DFT results

Calculations on monoclinic LuSbO4 in P2_1/c, monoclinic with DFT (r2SCAN) yield a calculated VBM–CBM gap of 3.13 eV.
Calculations on orthorhombic Ca2AlCrO5 (calcium aluminum chromium oxide) in Ima2, orthorhombic with hybrid DFT (HSE06) yield a calculated VBM–CBM gap of 4.01 eV.
With vdW-DF-cx, we obtain for trigonal Sb3Se2S in P-3m1, trigonal a V/N of 26.3 Å³/atom.
Calculations on monoclinic Sc2Se2S in C2/m, monoclinic with Boltzmann equation in r2SCAN yield an average κ_L at 300 K (BTE, r2SCAN) of 4.26 W/mK, a worst-direction phonon thermal conductivity k_ph at 300 K (Boltzmann transport, r2SCAN) of 3.89 W/mK, a ratio of κ_L in the most conductive direction to that in the least conductive at 300 K (Boltzmann transport, r²SCAN) of 1.16, a mean phonon Γ/ω at 300 K (r2SCAN BTE) of 1.54 % and a Wigner coherence term as a fraction of the total lattice thermal conductivity at 300 K (r2SCAN, Boltzmann transport) of 4.99 %.
Calculations on monoclinic Bi2MgO4 (bismuth magnesium oxide) in C2/m, monoclinic with DFT (r2SCAN) yield a ΔH_f of -1.72 eV atom⁻¹.
Calculations on hexagonal Hf5Sn3C (hafnium tin carbide) in P6_3/mcm, hexagonal with DFT (r2SCAN) yield a shear modulus of 78 GPa and an E-modulus of 196 GPa.
Calculations on antiperovskite Mn3IrN with DFT (r2SCAN) yield a V/N of 12.1 Å³/atom. As measured, it has a volume of 11.98 Å³/atom (diffraction).
Calculations on tetragonal Si2BP in I-42d, tetragonal with Boltzmann equation in r2SCAN yield a Wigner coherence term as a fraction of the total lattice thermal conductivity at 300 K (r2SCAN, Boltzmann transport) of 0.29 %, a ratio of κ_L in the most conductive direction to that in the least conductive at 300 K (Boltzmann transport, r²SCAN) of 1.02, a worst-direction phonon thermal conductivity k_ph at 300 K (Boltzmann transport, r2SCAN) of 161.73 W/mK, a mean phonon Γ/ω at 300 K (r2SCAN BTE) of 0.19 %, an average κ_L at 300 K (BTE, r2SCAN) of 162.73 W/mK and a direction-averaged κ_L (r2SCAN, 300 K, 20 nm grains) of 15.5 W/mK.